Computed values

compound	space group	system	functional	remark	result	measured
L12 TiAl3	Pm-3m, cubic	-	r²SCAN	-	a 3.956 Å; ρ_calc 3.456 g/cc; mean nearest-neighbor separation 2.797 Å; shortest center-to-vertex distance in the Ti coordination polyhedron 2.797 Å; distance from titanium to the furthest atom in its first coordination sphere 2.797 Å	a = 3.972 Å (metastable L1_2, AuCu3 type, made by splat cooling); TiAl3 (I4/mmm): density 3.4 g/cm³
TaNbCu3Al3	P4mm	-3% biaxial strain in the (001) plane	r²SCAN	-	lowest optical phonon frequency at Γ (imaginary shown as negative) 110.8 cm-1	-
ordered Ba0.2Ca0.8Te	C2/m, monoclinic	(001) biaxial strain, ε = -3%	r²SCAN	-	lowest optical phonon frequency at Γ (imaginary shown as negative) 57.36 cm-1	-
Ca3AlGa2Si2NbO14	C2, monoclinic	-	r²SCAN	-	maximum zone-centre vibrational frequency of the computational cell 998.0 cm-1; E_mix (ref. Ca3Al3Si2NbO14 and Ca3Ga3Si2NbO14, both P321) 0.337 meV per atom	-
Ta2Nb3WC6	P3m1, trigonal	-	GGA-PBEsol	-	lowest optical phonon frequency at Γ (imaginary shown as negative) 74.35 cm-1	-
MgCd4S3Te2	I-4m2, tetragonal	-	r²SCAN	doubtful	hole effective mass mh* harmonically averaged over directions 0.393 m_0	-
Mg2CdHgTe4	P3m1, trigonal	-	r²SCAN	-	hole effective mass mh* harmonically averaged over directions 0.240 m_0	-
ordered HfS1.5Se0.5	Pm, monoclinic	-	DSH	-	computed band-gap energy 1.77 eV	-
TaGe	I41md, tetragonal	-	r²SCAN+SOC	doubtful: it includes the strain energy of another functional's geometry	formation energy -0.03 eV/atom	-
Sc3Zr	P4/mmm, tetragonal	-	DFT-LDA	-	compression modulus 68 GPa	-
CaSi2Al2	P4/nmm, tetragonal	lattice fixed to that of CaGa2Al2	r²SCAN+SOC	-	DOS near EF (about ±0.2 eV) 0.493 states/eV per atom	-
Mg3Hg2ZnS6	P3m1, trigonal	-	r²SCAN	-	computed band-gap energy 0.98 eV	-
ilmenite-type LiNbO3	R-3, rhombohedral	(0001) biaxial strain, ε = +0.5%	HSE	-	computed band-gap energy 5.49 eV	unstrained LiNbO3 (R3c): band gap 4.09 eV (UV absorption edge)
Be2Zn2TeSe3	Pm, monoclinic	-	GGA-PBEsol	-	compression modulus 66 GPa	-
Ba2ScSbO6	Fm-3m, cubic	-	WC	-	V/N 13.9 Å^3/atom	-
BN	Fmm2	+1.8% shear strain between [001] and [010]	BEEF-vdW	doubtful: it relaxed to a cell whose proportions differ from the given one's by over 8%	computed minimum direct band gap 4.720 eV	BN (hexagonal (layered), P63/mmc): smallest direct gap 6.42 eV (film, 300 K, photocurrent excitation spectroscopy)
gamma-GaSe	R3m, rhombohedral	-	MACE-MPA-0+D3(BJ) (machine-learned potential)	-	V/N 24.6 Å^3/atom	GaSe (P63/mmc): volume 24.13 Å³/atom (diffraction)
CrCo2In Heusler alloy	-	-	DFT-LDA	-	magnetic moment 0.77 μB per atom	saturation moment per atom 0.295 μB (L2_1, 5 K)
ordered Mg0.5Cd0.5Se	Pmn21, orthorhombic	-	DFT-LDA	-	lowest optical phonon frequency at Γ (imaginary shown as negative) 43.79 cm-1	-
PtAgCuAl	P42/mmc, tetragonal	-	GGA-PBEsol	-	a 3.981 Å; ρ_calc 11.52 g/cc; mean nearest-neighbor separation 2.676 Å	-
LaPt	Cmcm, orthorhombic	-	HSE	-	computed band-gap energy 0.00 eV	band gap 0 eV (a metal, no gap)
LaBiRuAlO6	R3, rhombohedral	12 GPa	BEEF-vdW	-	V/N 11.3 Å^3/atom	-
CuBiW2O8	P1	+0.5% biaxial strain in the (001) plane	GGA-PBEsol	-	ε(0) 42.3	-
MgAuCuSn	F-43m, cubic	-	r²SCAN+rVV10	-	DOS near EF (about ±0.2 eV) 0.273 states/eV per atom; average Fermi velocity 9.928 10⁵ m/s; unscreened plasma energy averaged over polarisation directions 6.340 eV; bulk resistivity × MFP, directional mean 13.30 10⁻¹⁶ Ω m²	-
PbNi2Sn2O7	I4/mmm	on the lattice of BaNi2Sn2O7	PBEsol+U	-	maximum atom-resolved spin moment 1.807 μB	-
AgGaTe2	R3m, rhombohedral	-	HSE	-	DOS near EF (about ±0.2 eV) 0.117 states/eV per atom	-
Cs2MgH4	I4/mmm, tetragonal	(100) biaxial strain, ε = -1.2%	PBEsol+D3	-	ΔE vs. the undeformed cell 0.734 meV per atom; mean in-plane stress (negative in compression) -0.584 GPa	-
Ir5Rh3	P4/mmm, tetragonal	-	HSE	-	V/N 13.8 Å^3/atom	-
LiPdAu6	I4/mmm, tetragonal	-	r²SCAN	-	V/N 16.6 Å^3/atom	-
CoPdGe4	R-3m	-	r²SCAN	-	V/N 16.3 Å^3/atom	-
Cd3S2Se	Cmc21	-	r²SCAN-L	-	formation energy -0.76 eV/atom	-
Al3NP2	C222, orthorhombic	-	PET-OMAD-S+D3(BJ) (machine-learned potential)	-	V/N 16.1 Å^3/atom	-